First-principles data

* NdFeO3 in Pm-3m, at 10 GPa: DFT-PBEsol (remark: not the ground state) DOS within ~0.2 eV of EF 1.665 states/eV per atom, spin polarisation near the Fermi level 56.98 %, maximum atom-resolved spin moment 2.994 μ_B [experiment: NdFeO3 (Pnma) at ambient pressure: ordered moment = 4.57 μB (for Fe, 43 K, neutron powder diffraction)]
* VHfCN in R3m, No. 160, ε_biax = -1.5% in the (0001) plane: WC DOS within ~0.2 eV of EF 0.406 states/eV per atom, mean carrier speed at the Fermi energy 4.287 10⁵ m/s, elastic strain energy 7.976 meV atom⁻¹, average in-plane stress (tensile positive) -8.872 GPa
* Fe4Co3Pt in P4/mmm, No. 123: DFT (LDA) DOS within ~0.2 eV of EF 0.852 states/eV per atom, spin polarisation near the Fermi level -54.83 %, maximum atom-resolved spin moment 2.679 μ_B
* WTi2 in I4/mmm, No. 139, (001) in-plane biaxial strain of +1.5%, no out-of-plane cell relaxation: optB88-vdW DOS within ~0.2 eV of EF 1.735 states/eV per atom, mean carrier speed at the Fermi energy 2.616 10⁵ m/s
* NbMoN2 in P-6m2, No. 187, (0001) in-plane biaxial strain of +2%, no out-of-plane cell relaxation: DFT (r2SCAN) DOS within ~0.2 eV of EF 0.520 states/eV per atom, mean carrier speed at the Fermi energy 3.561 10⁵ m/s, elastic strain energy 20.31 meV atom⁻¹, average in-plane stress (tensile positive) 14.94 GPa
* InSn in Cmme, No. 67, 0.5 GPa: rev-vdW-DF2 DOS within ~0.2 eV of EF 0.483 states/eV per atom, mean carrier speed at the Fermi energy 10.27 10⁵ m/s
* YZrPt4 in F-43m, No. 216, 15 GPa: DFT (LDA) DOS within ~0.2 eV of EF 0.572 states/eV per atom
* Zr3CN2 in P-3m1, No. 164, ε_biax = +2% in the (0001) plane: DFT-PBEsol DOS within ~0.2 eV of EF 0.304 states/eV per atom, elastic strain energy 14.78 meV atom⁻¹, average in-plane stress (tensile positive) 9.717 GPa
* BiSbTe3 in Cm: PBE+D3(BJ) (remark: doubtful) DOS within ~0.2 eV of EF 0.045 states/eV per atom
* Ta2NbWMo2 in Cmm2, No. 35: DFT-PBEsol DOS within ~0.2 eV of EF 0.659 states/eV per atom
* ZrNb3C4 in R-3m, No. 166, ε_biax = +3% in the (0001) plane: DFT-PBEsol DOS within ~0.2 eV of EF 0.361 states/eV per atom
* LaBiTi2O6 in R32, No. 155: PBEsol+U DOS within ~0.2 eV of EF 0.382 states/eV per atom